PET-MAD-S 1.6 (machine-learned potential) predicts that trigonal Nb2CN (P-3m1) has a volume per atom of 11.0 Å^3/atom.
As measured, GeO2 (P3121) has a volume of 13.54 Å³/atom (298 K, diffraction). PBE+D3(BJ) predicts that α-quartz GeO2 (P3121) has a volume per atom of 13.7 Å^3/atom.
rev-vdW-DF2 gives monoclinic SnPtSSe3 (Pm) a volume per atom of 22.8 Å^3/atom.
DFT (r2SCAN) gives Al2GeSiO7 (Cm) a volume per atom of 10.4 Å^3/atom.
PBE+D3(BJ) gives orthorhombic Sb2SSeI2 (Pmc2_1) a volume per atom of 29.8 Å^3/atom.
MACE-MPA-0 (machine-learned potential) gives orthorhombic CoMoSi4 (Cmmm) a volume per atom of 12.7 Å^3/atom.
DFT-PBEsol gives rhombohedral TiAlO3 (R3c) a volume per atom of 9.5 Å^3/atom.
PET-OMat-S (machine-learned potential) predicts that Re2N (P63/mmc) has a volume per atom of 11.7 Å^3/atom.